Formula; Symmetry; measured; Method; E_f [eV per atom]
cubic barium selenite (BaSeO₃); P2₁3; BaSeO3 (P21/m): formation enthalpy -1041 kJ/mol, or -2.157 eV per atom; GGA-PBE; -1.85